[DFT-PBEsol] ordered Mg0.375Zn0.625O (P3m1), neutral Mg monovacancy (V_Mg) (site 2 of 3), 48-atom cell, from the pure elements: defect formation energy = 8.5 eV
[revPBE] AuCd3 (Pm-3m), (111) surface, 4.9 Å film (remark: doubtful): density of states within about 0.2 eV of the Fermi level = 0.508 states/eV per atom
[PBE+D3(BJ)] ordered Cd0.5Zn0.5Cl2 (P2/m): lattice constant a = 6.210 Å, lattice constant b = 3.701 Å, lattice constant c = 6.457 Å, density = 3.798 g/cm³, mean distance to the nearest neighbour = 2.509 Å, β of the conventional cell = 109.7 °
[DFT-r2SCAN] CuMg (P4mm), (110) slab, 8.8 Å film: work function = 3.9 eV
[DFT-PBEsol] GaTa2Sc2As (F222), neutral antisite Ga on the As sublattice (Ga_As), 36-atom cell, from the pure elements (remark: doubtful: it includes the strain energy of another functional's geometry): defect formation energy = 1.5 eV
[DFT-r2SCAN] LiHS (Pmc21), P at the S position (P_S) (site 1 of 2), 1 in 8: lattice constant a = 6.015 Å, lattice constant b = 4.034 Å, lattice constant c = 7.837 Å, mean distance from the doped site to its nearest neighbour = 1.417 Å, change in volume per atom = 1.637 %
[DFT-PBEsol] GaLiS2 (I-42d): volume = 20 Å³/atom; vs expt.: GaLiS2 (Pna21): volume 20.01 Å³/atom (diffraction)
[DFT-PBE] AlGaScN3 (Imm2), (010) slab, 4.4 Å film: calculated smallest direct gap = 1.901 eV
[MS2] ordered Hf0.5Ti0.5O2 (P21), (001) slab, 10.1 Å film (remark: doubtful: it includes the strain energy of another functional's geometry): surface energy = 2.6 J/m2
[DFT (LDA)] CdPSe3 (R-3), two-dimensional crystal, 1 layer: cleavage energy = 0.2 J/m2
[RPBE] YB2C2 (P4/mbm): density of states within about 0.4 eV of the Fermi level = 0.167 states/eV per atom
[DFT-PBE] NbTa2Te6 (Cm), (010) slab, 3.6 Å film: calculated band gap = 0.0 eV
[DFT-PBE] ordered NiGe0.5Si0.5 (Pmm2): volume = 13 Å³/atom
[DFT-r2SCAN] Au, (111) film, about 7 Å thick, with Ag for the outermost Au: density of states within about 0.2 eV of the Fermi level = 0.297 states/eV per atom
[DFT-PBE] ordered Si0.5Ge0.5 (Pmma), (100) slab, 5.9 Å film, hydrogen-capped: distance between the film's outermost nuclei other than H = 3.942 Å, shortest distance between two atoms other than H = 2.357 Å
[rVV10] ordered Sn0.75Si0.25S2 (C2/m), two-dimensional crystal, 2 layers: ionization energy = 6.6 eV